Computed values

Task: estimate the GGA-PBEsol result for lithium aluminum disulfide [R3m, rhombohedral] (lattice fixed to that of LiAlSe2).
Answer: lowest optical phonon at the zone centre (negative if imaginary) 98.00 cm⁻¹

Q: What does HSE06@PBE give for tungsten triselenide [P4/mbm, tetragonal]?
A: The calculated band gap is 1.07 eV.

Q: What does GGA-PBEsol give for thortveitite-type lutetium disilicate?
A: The shortest distance from O to its first shell of neighbours is 1.634 Å and the longest distance from O to its first shell of neighbours is 1.643 Å.

Q: What does optB88-vdW give for a nanosheet of zirconium nitride bromide (remark: without LO-TO splitting)?
A: The highest zone-center phonon is 642 cm⁻¹.

Task: estimate the GGA-PBE result for CoFe [P-6m2, hexagonal] ((0001) in-plane biaxial strain of -0.5%).
Answer: density of states within about 0.2 eV of the Fermi level 1.485 states/eV per atom, mean Fermi velocity 2.306 10⁵ m/s, spin polarisation near the Fermi level -66.00 %, largest spin moment on one atom 2.432 μB, energy relative to the unstrained cell 0.737 meV/atom and mean in-plane stress, positive in tension -1.753 GPa
Experimentally, unstrained Fe0.5Co0.5 (B2, Pm-3m) has an ordered moment of 3 μB (for Fe, ordered alloy, approximate value, polarised neutron diffraction).

Task: estimate the PBE+D3(BJ) result for TaO2 [R-3m].
Answer: calculated band gap 0.00 eV
When TaO2 (P42/mnm) is measured, the band gap is 0.3 eV (film, spectroscopic ellipsometry).

Task: estimate the GGA-PBE result for Co2Pd3Ni3Ge8 [Pm] (+1.6% biaxial strain in the (100) plane, other dimensions held).
Answer: mean distance to the nearest neighbour 2.424 Å, shortest distance from Co to its first shell of neighbours 2.401 Å and longest distance from Co to its first shell of neighbours 3.021 Å

Task: estimate the PBE+D3(BJ) result for AlBN2 [P3m1] (at 4.5 GPa).
Answer: change in volume -9.469 %